Simulation summary

Ba3PdO4 (space group I4/mmm) by HSE06 → volume per atom 18.0 Å^3/atom
ZnAlBO4 (space group I-4), +0.8% biaxial strain in the (001) plane by PET-OMAD-S (machine-learned potential) → volume per atom 10.2 Å^3/atom
Ag2GeS2Se (space group Cmc2_1) by HSE06 → volume per atom 23.9 Å^3/atom
zinc-blende AlN, -1% biaxial strain in the (001) plane by LDA → volume per atom 10.1 Å^3/atom; vs experiment: unstrained AlN (P63mc): volume 10.43 Å³/atom (diffraction)
Ba2CuAu (space group R3m) by r²SCAN+SOC → volume per atom 38.2 Å^3/atom
AgHS (space group Aem2), +1.5% biaxial strain in the (100) plane by rVV10 → volume per atom 18.8 Å^3/atom
LiAg3I4 (space group I-42m), +3% biaxial strain in the (001) plane by PBEsol → volume per atom 33.4 Å^3/atom
GaGeSbSe4 (space group R3m) by rVV10 → volume per atom 25.3 Å^3/atom
ordered Hg0.2Cd0.8S0.2Te0.8 (space group R3m) by LDA → volume per atom 31.7 Å^3/atom
Ir5ZnAl4 (space group P4/mmm) by BEEF-vdW → volume per atom 13.8 Å^3/atom
ZnInSn (space group P4/nmm) by HSE06 (remark: doubtful: it relaxed to a cell whose proportions differ from the given one's by over 8%) → volume per atom 24.3 Å^3/atom
ordered InAs0.25P0.25Sb0.5 (space group Cm) by PBEsol → volume per atom 30.5 Å^3/atom
MgPb2I6 (space group C2/m) by PET-MAD-S 1.6+D3(BJ) (machine-learned potential) → volume per atom 40.2 Å^3/atom
Sr2RhAg (space group P4/mmm) by HSE06 → volume per atom 26.8 Å^3/atom
W3Ta (space group Pmm2) by EAM (force field) → volume per atom 16.9 Å^3/atom
Ta2Si (space group I4/mcm) by LDA → volume per atom 15.5 Å^3/atom